Calculated properties

With DFT-LDA, we obtain for Fe2P-type Pt2Ge (P-62m) an average DOS within approximately ±0.2 eV of the Fermi level of 0.223 states/eV per atom.

Calculations on NSn2Zn (P6_3/mmc) with GGA-PBEsol (remark: doubtful) yield an average DOS within approximately ±0.2 eV of the Fermi level of 0.388 states/eV per atom.

With OFR2, we obtain for Au6CuIn2 (C2/m) an average DOS within approximately ±0.2 eV of the Fermi level of 0.296 states/eV per atom.

Calculations on HfS2Se4Ta2 (P3m1) with r²SCAN+rVV10 yield an average DOS within approximately ±0.2 eV of the Fermi level of 0.594 states/eV per atom.

Calculations on InPdTi6 (Pm-3) (at 1.5 GPa) with HSE06 hybrid DFT yield an average DOS within approximately ±0.2 eV of the Fermi level of 0.610 states/eV per atom.

Calculations on Pt2S2Se4Ta (P3m1) (+1% uniaxial strain along [11-20]) with DFT-LDA yield an average DOS within approximately ±0.2 eV of the Fermi level of 0.282 states/eV per atom.

With HISS, we obtain for GaPuRh (P-62m) (remark: not the ground state) an average DOS within approximately ±0.2 eV of the Fermi level of 0.564 states/eV per atom, a spin polarization near the Fermi level of 7.68 % and a maximum local spin moment of 4.803 μ_B.

Calculations on W2MoCo3 (Pmm2) with DFT-LDA yield an average DOS within approximately ±0.2 eV of the Fermi level of 1.149 states/eV per atom.

With rev-vdW-DF2, we obtain for BaNiP4Pd (I-4m2) (-0.5% uniaxial strain along [100]) an average DOS within approximately ±0.2 eV of the Fermi level of 0.372 states/eV per atom.

With HSEsol, we obtain for MoIrNi (P21/m) an average DOS within approximately ±0.2 eV of the Fermi level of 0.536 states/eV per atom.

With HSE06 hybrid DFT, we obtain for As2BiSb (R3m) an average DOS within approximately ±0.2 eV of the Fermi level of 0.118 states/eV per atom.

With GGA-PBEsol, we obtain for Co2N (P42/mnm) an average DOS within approximately ±0.2 eV of the Fermi level of 0.882 states/eV per atom.

Calculations on AgAuBa2In (Imm2) (+2.4% uniaxial strain along [010], other dimensions held) with DFT-LDA yield an average DOS within approximately ±0.2 eV of the Fermi level of 0.695 states/eV per atom.

Calculations on Ga3AlN2Sb2 (Pm) with r²SCAN+D3(BJ) yield an average DOS within approximately ±0.2 eV of the Fermi level of 0.152 states/eV per atom.

Calculations on Ce2PtRh5B2 (I4/mmm) with PBEsol+SOC yield an average DOS within approximately ±0.2 eV of the Fermi level of 1.735 states/eV per atom, a maximum local spin moment of 0.396 μ_B and a largest absolute orbital contribution to an atom's magnetic moment of 0.489 μ_B.

With LAK, we obtain for Au2Ga2In (P6_3/mmc) (+2% uniaxial strain along [0001]) an average DOS within approximately ±0.2 eV of the Fermi level of 0.292 states/eV per atom.

Calculations on PdTaV (P4mm) with DFT-LDA yield an average DOS within approximately ±0.2 eV of the Fermi level of 0.915 states/eV per atom.

Calculations on Ti2ZrSe2Te4 (P3m1) with r²SCAN+rVV10 yield an average DOS within approximately ±0.2 eV of the Fermi level of 0.485 states/eV per atom.

With r2SCAN meta-GGA, we obtain for AlBa2Pt (R3m) an average DOS within approximately ±0.2 eV of the Fermi level of 1.032 states/eV per atom and an average Fermi velocity of 2.843 10⁵ m/s.

With GGA-PBEsol, we obtain for CoPt6In (P4/mmm) (-1% biaxial strain in the (001) plane) (remark: not the ground state) an average DOS within approximately ±0.2 eV of the Fermi level of 1.131 states/eV per atom, a spin polarization near the Fermi level of -24.34 %, a maximum local spin moment of 2.056 μ_B, a magnetocrystalline anisotropy K per atom (K > 0 for an easy axis) of 0.056 meV atom⁻¹, a K_u of 0.606 MJ/m³ and a m_L (most magnetic element) of 0.016 μ_B.

Calculations on MoCu5 (P-62m) with TM yield an average DOS within approximately ±0.2 eV of the Fermi level of 0.507 states/eV per atom.

With AM05, we obtain for Cr6AlP (Pm-3) an average DOS within approximately ±0.2 eV of the Fermi level of 0.645 states/eV per atom.

With SOGGA, we obtain for Li4FeAs2 (Immm) an average DOS within approximately ±0.2 eV of the Fermi level of 0.536 states/eV per atom, a spin polarization near the Fermi level of -43.04 % and a maximum local spin moment of 2.774 μ_B.

With GGA-PBEsol, we obtain for Ag2Cu7 (P-31m) an average DOS within approximately ±0.2 eV of the Fermi level of 0.252 states/eV per atom.

Calculations on CoFe2Pd (P-6m2) (on the lattice of Fe2CoNi) with DFT-LDA yield an average DOS within approximately ±0.2 eV of the Fermi level of 1.829 states/eV per atom, an average Fermi velocity of 2.310 10⁵ m/s, a spin polarization near the Fermi level of 27.81 % and a maximum local spin moment of 0.799 μ_B.

Calculations on Mg5Zn (Amm2) with HSEsol yield an average DOS within approximately ±0.2 eV of the Fermi level of 0.284 states/eV per atom.

With LAK, we obtain for Nb3B4 (Immm) (+4.5% shear strain between [010] and [100]) an average DOS within approximately ±0.2 eV of the Fermi level of 0.274 states/eV per atom.

With r²SCAN+SOC, we obtain for AlPt7 (Fm-3m) an average DOS within approximately ±0.2 eV of the Fermi level of 0.925 states/eV per atom.

With rVV10, we obtain for In2AlSb3 (I4/mmm) (+3% uniaxial strain along [110]) an average DOS within approximately ±0.2 eV of the Fermi level of 0.614 states/eV per atom.

Calculations on Co3CrV4 (P4/mmm) (-2% biaxial strain in the (001) plane) with GGA-PBEsol yield an average DOS within approximately ±0.2 eV of the Fermi level of 1.076 states/eV per atom, a spin polarization near the Fermi level of 43.50 %, a maximum local spin moment of 1.162 μ_B and an average in-plane normal stress (+ tensile, − compressive) of -5.886 GPa.

With AM05, we obtain for Fe3Mn2Ni (C2/m) (at 9 GPa) an average DOS within approximately ±0.2 eV of the Fermi level of 1.095 states/eV per atom, a spin polarization near the Fermi level of 2.68 % and a maximum local spin moment of 0.756 μ_B.

With r2SCAN meta-GGA, we obtain for hexagonal GeMn3 (P6_3/mmc) (+0.75% uniaxial strain along [0001]) an average DOS within approximately ±0.2 eV of the Fermi level of 0.730 states/eV per atom, a maximum local spin moment of 3.523 μ_B, a strain-induced change in total energy of 0.549 meV atom⁻¹ and a uniaxial stress (+ tensile, − compressive) of 1.154 GPa. When unstrained GeMn3 (hexagonal, breathing kagome, P63/mmc) is measured, the ordered moment is 2.2 μB (for Mn, 10 K, polarized neutron diffraction).